formula	symmetry	case	theory	remark	result
Np2Te3	No. 62	-	r2SCAN+rVV10	-	formation enthalpy -1.39 eV atom⁻¹
Ta7AlC8	Fm-3m	-	DFT-r2SCAN	-	area-weighted mean surface energy from the Wulff construction 1.64 J/m2; percentage area of the main crystallographic form in the equilibrium habit 100 %; particle flatness (Wulff model) 1; elongation of the Wulff shape 1; energy of formation of a 5 nm nanocrystal -0.406 eV atom⁻¹
Hf2RuPdAs2	No. 122	(213) surface plane	DFT-r2SCAN	may be polar	surface formation energy 1.85 J/m2
MgB2C2	No. 26	-	DFT-HSE06	-	computed VBM–CBM gap 0.08 eV
RbBa7Sc4Nb4O24	No. 215	neutral O vacancy, O-rich chemical potentials	DFT-r2SCAN	-	E_f 0.23 eV
Pd11Ag24Te	No. 8	-	DFT-r2SCAN	-	density 10.74 g/cm³; energy above the convex hull of competing phases 32 meV/atom; atomisation energy per atom 3.29 eV atom⁻¹; DOS at the Fermi level 0.27 per eV per atom
CsLaTh2O6	No. 164	(11-20) surface plane	DFT-r2SCAN	-	semilocal ionization energy 4.22 eV; E_vac − E_CBM (semilocal DFT) 1.01 eV
BaCaSiO4	No. 143	-	an estimate of Ce³⁺'s light (PBEsol ΔSCF and a learned potential's force constants, scaled to measurement)	in a strongly distorted host	estimated Ce³⁺ 5d–4f photoluminescence (PL) energy 3.04 eV